Simulation summary

Compound & Symmetry & System & Theory & Remark & Calculated smallest direct gap [eV] & expt. \\
\hline
rhombohedral BiSbS3 & R3m & on the lattice of BiSbSe3 & B3PW91 & - & 1.515 & - \\
tetragonal TiPbO2Se & P4/mmm & - & r2SCAN meta-GGA & doubtful: the gap is so narrow that the bands may be crossed or inverted & 0.122 & - \\
epsilon-FeSi & P213 & -1% biaxial strain in the (111) plane & r2SCANh & doubtful: the step to a band edge, which was taken from another method's bands, may not hold here & 1.000 & unstrained FeSi (cubic FeSi (B20), P213): smallest direct gap = 0.07 eV (single crystal, 7 K, spectroscopic ellipsometry) \\
tetragonal AgSrSF & P4/nmm & -3.6% uniaxial strain along [001], other dimensions held & PBEsol+D3(BJ) & - & 1.524 & - \\
arsenic telluride & - & free-standing 2D crystal, +1.2% biaxial strain in its plane & PBE+D3(BJ) & - & 0.606 & - \\
Sn2Se3S & - & sheet & HSE06 hybrid DFT & - & 1.479 & - \\
double perovskite NbLuBa2O6 & - & - & HSEsol & - & 4.333 & - \\
trigonal AlGa5In2N8 & P3m1 & - & DFT (PBE) & - & 0.542 & - \\
brannerite cadmium metavanadate & - & +3% biaxial strain in the (010) plane & HSEsol & - & 3.752 & - \\
trigonal Al4TeSeS2 & P3m1 & on the lattice of Ga4TeSeS2 & HSEsol & - & 1.928 & - \\
anatase-type zirconia & - & on the lattice of SnO2 & TASK & - & 5.330 & unstrained ZrO2 (monoclinic, P21/c): smallest direct gap = 5.3 eV (electron energy loss spectroscopy) \\
Rb2TaNbO6 & Fm-3m & at 2.5 GPa & HSE06@PBE & - & 3.659 & - \\
tetragonal ZrPbO2Se & P4/mmm & - & GLLB-SC & - & 1.937 & - \\
monoclinic sodium azide & - & at 1.5 GPa & DFT (PBEsol) & - & 4.489 & - \\
MoSSe & - & free-standing 2D crystal, -0.8% uniaxial strain in its plane, at right angles to a shortest lattice vector & GFN1-xTB (tight binding) & - & 1.403 & - \\
cubic HfSnO4 & F-43m & - & HSE03 & - & 5.215 & - \\
AlB3N2As2 & Pmm2 & - & rev-vdW-DF2 & - & 0.997 & - \\
h-boron nitride & - & -1% biaxial strain in the (0001) plane & GW (G0W0 from PBE) & - & 5.253 & BN (hexagonal (layered), P63/mmc): smallest direct gap = 6.42 eV (film, 300 K, photocurrent excitation spectroscopy) \\
Al2AsP & P3m1 & - & GW (G0W0 from LDA) & - & 2.314 & - \\
pyrochlore yttrium hafnate & - & - & HSE06@PBE & - & 4.934 & - \\
hexagonal SiSbAsO7 & P63 & at 20 GPa & DFT (PBEsol) & - & 2.246 & - \\
RbNaH4N2 & Pm & at 3 GPa & r2SCAN meta-GGA & - & 2.383 & - \\
rhombohedral TaCu3Te3Se & R3m & +2.4% biaxial strain in the (10-10) plane & r2SCAN meta-GGA & - & 1.764 & - \\
Hf4Se3S5 & - & free-standing 2D crystal, -2.4% biaxial strain in its plane & RPBE & - & 0.399 & - \\